Computed values

Calculations on K2CdSnS4 [I-4] (at 2 gigapascals) with DFT-LDA yield a calculated direct band gap of 1.672 eV.

Calculations on Zn2CdHgS3Se [Pm] (-2.4% biaxial strain in the (001) plane) with GW (G₀W₀@HSE06) yield a calculated direct band gap of 1.833 eV.

With vdW-DF-C09, we obtain for Rb2LiInBr2Cl4 [P-1] a calculated direct band gap of 2.845 eV.

With r²SCAN+D3(BJ)+SOC, we obtain for NaLiRaSnSe4 [I-4] (uniaxially strained by +2.4% along [001]) a calculated direct band gap of 2.394 eV.

Calculations on AlPS4 [I-4] with B1WC yield a calculated direct band gap of 3.787 eV.

Calculations on Sr2SnO3F2 [P4/nmm] with HISS yield a calculated direct band gap of 5.171 eV.

When RuSb2 (Pnnm) is measured, the smallest direct gap is 0.79 eV (orthorhombic marcasite-type, single crystal, along c, infrared reflectivity). With HSE06 hybrid DFT, we obtain for marcasite-type ruthenium diantimonide a calculated direct band gap of 0.949 eV.

As measured, In0.5Ga0.5N (alloy, wurtzite, P63mc) has a band gap of 1.75 eV (film, 295 K, optical absorption). With vdW-DF, we obtain for InGaN2 [I-42d] (+0.5% biaxial strain in the (001) plane) a calculated direct band gap of 0.645 eV.

With HSE06 hybrid DFT, we obtain for Al5AsSb4 [I-4] (at 0.5 GPa) a calculated direct band gap of 2.228 eV.

Experiment gives unstrained GaSe (P63/mmc) a smallest direct gap of 1.97 eV (powder, diffuse reflectance). Calculations on beta-GaSe [P63/mmc] (+1% biaxial strain in the (10-10) plane) with DD-RSH-CAM yield a calculated direct band gap of 2.338 eV.

Calculations on KSiO2H [Cmcm] with evGW0@r²SCAN yield a calculated direct band gap of 8.401 eV.

Calculations on ordered Cd0.6Hg0.4S0.8Te0.2 [Imm2] (ε_biax = -1.5% in the (100) plane) with evGW0@r²SCAN yield a calculated direct band gap of 0.747 eV.

With HSE06+D3, we obtain for Rb2HfI6 [R-3] a calculated direct band gap of 3.224 eV.

With evGW0@r²SCAN, we obtain for MgCu2GeSe4 [I-42m] (uniaxially strained by +1.5% along [001]) a calculated direct band gap of 0.886 eV.

With mBJ, we obtain for delafossite YCuO2 [R-3m] a calculated direct band gap of 2.783 eV.

Calculations on ZrSnPtS6 [P3m1] (under +1.5% shear between [1-100] and [0001]) with HSE06+D3(BJ) yield a calculated direct band gap of 1.834 eV, a strain energy of 0.257 meV/atom and a shear stress of 0.268 GPa.